r2SCAN+D3(BJ)-ATM gives Hf2Zr2S5Te3 (space group Pm) a formation energy per atom of -1.54 eV/atom. HSE06 predicts that BaPdAgCd (space group R3m) has a calculated band gap E_g of 0.00 eV. As measured, unstrained SiO2 (P42/mnm) has an optical gap of 8.75 eV (single crystal, 290 K, optical absorption threshold). RS-DDH gives β-cristobalite SiO2 (space group I-42d) (+2% uniaxial strain along [100]) a calculated smallest valence-to-conduction band gap at the same k-point of 10.12 eV. PET-MAD-S 1.6 (machine-learned potential) predicts that V₄AgCuC₂ (vanadium silver copper carbide) (space group P6̄m2) has a V/N of 11.8 Å3/atom. In the lab, SrAg5 (P6/mmm) at ambient pressure shows a volume of 21.29 Å³/atom (diffraction). r2SCAN+D3(BJ)+SOC predicts that SrAg₅ intermetallic (space group F4̄3m) (under an applied pressure of 1 GPa) has a V/N of 20.1 Å3/atom. LC-ωPBE predicts that CaLa₂VO₆ (calcium lanthanum vanadium oxide) (space group R3̄) has a total magnetic moment per atom of 0.10 μ_B/atom. PET-MAD-S 1.6 (machine-learned potential) predicts that HfZrCSe (space group P63mc) has a Voigt–Reuss–Hill shear modulus of 108.3 GPa, a polycrystalline Young's modulus (Hill) of 262.2 GPa, a c11 of 269.2 GPa, a c12 of 71.20 GPa, a c13 of 91.91 GPa and a c33 of 321.2 GPa. PBEsol gives In₂PSb (space group P3m1) (remark: without LO-TO splitting) a highest-frequency Γ mode without LO–TO splitting of 309 1/cm.